First-principles data

1. TlLu7Ta8O32 in No. 5: r²SCANh volume 12.2 Å³/atom
2. YThPd2 in No. 38: r2SCAN volume 23.4 Å³/atom
3. ZnTaO3 in P-1: HSE06 volume 11.2 Å³/atom
4. Cu5S4 in No. 121: r²SCAN+rVV10 volume 16.1 Å³/atom
5. IrGa15Bi8P8 in No. 5: r²SCAN+rVV10 volume 24.8 Å³/atom
6. Ca2Ga2O2Se3 in No. 164: r2SCAN volume 21.4 Å³/atom
7. Al6Zr24N12F in No. 38, NM calculation: r2SCAN volume 15.6 Å³/atom
8. scandium(III) selenide in No. 70: r2SCAN volume 24.3 Å³/atom
9. HfTi2N4 in No. 63: r2SCAN volume 10.3 Å³/atom
10. SiAs4Se8 in F-43m: HSE06+D3 volume 23.9 Å³/atom
11. LaCuZnP2 in P3m1: r2SCAN volume 19.3 Å³/atom
12. Bi8Te3 in R-3m: r²SCAN+rVV10 volume 35.0 Å³/atom
13. BaCu2S2 in Pnma: r2SCAN volume 19.3 Å³/atom; vs expt.: volume 19.51 Å³/atom (diffraction)
14. Sc4P3Te in No. 194: r2SCAN volume 20.3 Å³/atom
15. Ag8PtIn7Te8Se8 in No. 1: r²SCAN+rVV10 volume 29.6 Å³/atom
16. Ca12Ti11Si(BO3)24 in No. 2: r2SCAN volume 10.3 Å³/atom
17. CrUO4 in Pbcn: HSE06 volume 12.1 Å³/atom; vs expt.: volume 12.09 Å³/atom (diffraction)
18. NaNdTiO4 in No. 129: HSE06 volume 12.8 Å³/atom
19. Ba2AuBi in No. 225: r²SCAN+rVV10 volume 35.5 Å³/atom
20. CuNb4Se8 in No. 194: r²SCAN+rVV10 volume 20.4 Å³/atom
21. AcCuGa6 in No. 123: r2SCAN volume 19.2 Å³/atom
22. CuZn2(BC4N4)3(CN)4 in No. 8: r²SCAN+rVV10 volume 15.1 Å³/atom
23. SrLaZnRuO6 in No. 7: r2SCAN volume 12.4 Å³/atom
24. Y8CrV7O32 in No. 82: B3LYP volume 12.1 Å³/atom
25. Sr24Ca7MnO32 in R3m: r2SCAN volume 16.4 Å³/atom
26. LaAl5 in No. 63: r2SCAN volume 20.4 Å³/atom
27. Hg7Cd8RuTe8S8 in No. 1: r²SCAN+rVV10 volume 29.0 Å³/atom
28. Sc3FeC4 in Immm: r2SCAN volume 11.2 Å³/atom; vs expt.: volume 11.16 Å³/atom (293 K, diffraction)
29. MgHg4Te5 in I-4m2: r2SCAN volume 35.1 Å³/atom
30. ScNi4P2 in No. 136: LDA volume 11.5 Å³/atom
31. kotoite-type cadmium orthoborate, NM calculation: r2SCAN volume 11.8 Å³/atom; vs expt.: Cd3(BO3)2 (Pnnm): volume 11.70 Å³/atom (290 K, diffraction)
32. Sr2Hf3O8 in No. 12: r²SCAN+rVV10 volume 15.0 Å³/atom